- Al5V2(100) (P4/mbm), film 4.5 angstroms in thickness: GGA-PBEsol DOS within ~0.2 eV of EF 1.421 states/eV per atom
- AlOs2W (Fm-3m), Pb_Al center, sublattice concentration 1/8: r²SCAN (remark: doubtful) DOS within ~0.4 eV of EF 0.634 states/eV per atom
- MoTiC (I-4m2): LDA DOS within ~0.4 eV of EF 0.627 states/eV per atom
- TaHfSe4, Cl_Se center (next to 1 Hf and 2 Ta) in a sheet, 4.17% Cl-doped: GGA-PBEsol work function Φ 5.1 eV
- Ga2MgGeN4 (I-4), Zn_Ga center (site 2 of 2), sublattice concentration 1/10: vdW-DF-cx (remark: doubtful: a missing or small moment may come from starting with too little spin, or none) net spin magnetisation per cell 0.000 Bohr magnetons, largest single-site spin moment (m_max) 0.000 Bohr magnetons
- Ge2Si (Imma): PET-OMAD-S (machine-learned potential) atomic volume 22 Å3/atom
- NiSi, (100) film, about 10 Å thick, with Ge for the outermost Si: revPBE work function Φ 4.6 eV
- β-TaNO (P21/c), (001) surface, 10.3 Å film: SCAN electron affinity (EA) 5.1 eV
- R-MnO2: GGA-PBE (remark: not the ground state) largest single-site spin moment (m_max) 2.744 Bohr magnetons [observed: MnO2 (rutile, P42/mnm): ordered moment 2.34 μB (for Mn, neutron scattering)]
- WTe2, Sb_Te center in a sheet, in-plane strain εxx = εyy = +1%, 4.17% Sb: GGA-PBEsol (remark: doubtful) work function Φ 4.8 eV
- AlNi12GeSi2 (I4/mmm): SevenNet-0 (machine-learned potential) atomic volume 11 Å3/atom
- ZrTaC2 (R-3m): PET-OMAD-S (machine-learned potential) atomic volume 12 Å3/atom
- MoW2Si6 (C222), Mo_W⁰ center, 36-atom cell, chemical potentials of the pure elements: GGA-PBE formation energy -0.6 eV
- α-Ga2O3: LDA atomic volume 9 Å3/atom [observed: Ga2O3 (C2/m): volume 10.44 Å³/atom (273 K, diffraction)]
- TaNbO5 (Pmc21): GGA-PBE volumetric mass density 4.730 g/cm3, average nearest-neighbour interatomic distance 1.865 angstrom, length of lattice vector a 3.591 angstrom, lattice parameter b 5.726 angstrom, lattice constant c 12.08 angstrom, mean interatomic distance between tantalum and its 5 nearest neighbouring atoms 1.940 angstrom
- CdHgSTe (R3m), neutral S vacancy, 28-atom cell: GGA-PBEsol mean outward displacement of first-shell atoms from the defect site 0.068 angstrom, maximum host-atom displacement Δr_max 0.951 angstrom
- monoclinic InSe (C2/m), two-dimensional structure, 4-layer stack: HSE IP 5.9 eV
- IrNbTa2 (Fm-3m), Ti_Nb center, sublattice concentration 1/8: PET-MAD-S 1.6 (machine-learned potential) ΔE_sub 0.3 eV
- TaHfC2(11-20) (R-3m), film 4.8 angstroms in thickness: GGA-PBEsol DOS within ~0.2 eV of EF 0.466 states/eV per atom
- Ti6WTaC8 (P2/m): GGA-PBE DOS within ~0.4 eV of EF 0.262 states/eV per atom
- tetragonal LaOBiS2, two-dimensional structure, 2-layer stack: PBE+D3(BJ) computed band gap 0.7 eV [observed: bulk LaOBiS2 (tetragonal layered, CeOBiS2 type, P4/nmm): band gap 1.0 eV (powder, diffuse reflectance)]
- BiSeI(010) (Pnma), film 8.4 angstroms in thickness: GGA-PBE IP 5.7 eV [observed: BiSeI (Pnma): ionisation energy 6.3 eV (approximate; BiOI contamination observed on sample surface)]
- MoW(010) (Cmmm), film 4.5 angstroms in thickness: EAM (force field) γ_surf 2.4 J/m²
- PdNi2Co3Fe3 (P31m): MACE-MPA-0 (machine-learned potential) atomic volume 12 Å3/atom
- GaInAsSb(11-20) (P3m1), film 8.6 angstroms in thickness: GGA-PBEsol electron affinity (EA) 3.9 eV
- Mo2W3(010) (Fmmm), film 9.0 angstroms in thickness: PW91 (remark: doubtful: it includes the strain energy of another functional's geometry) γ_surf 3.0 J/m²
- InScGe2O7 (C2): MACE-MPA-0 (machine-learned potential) bulk modulus B 134 GPa
- wurtzite GaP (P63mc), neutral H interstitial, 36-atom cell, Ga-rich: GGA-PBE (remark: doubtful) formation energy 1.9 eV
- Al4Ni3(001) (C2/m), film 4.6 angstroms in thickness: GGA-PBEsol DOS within ~0.2 eV of EF 0.650 states/eV per atom
- Nb4SiCN2 (I4/mmm): GGA-PBE formation enthalpy -0.4 eV/atom
- RuMoSr2O6 (I4/m): GGA-PBEsol (remark: doubtful: it includes the strain energy of another functional's geometry) formation enthalpy -2.3 eV/atom
- BNbO4 (I41/amd), V_B⁰ center, 36-atom supercell: GGA-PBE (remark: doubtful: the moment doesn't fit the electron count, so bands are partly filled on this k-mesh) net spin magnetisation per cell 2.849 Bohr magnetons, largest single-site spin moment (m_max) 0.533 Bohr magnetons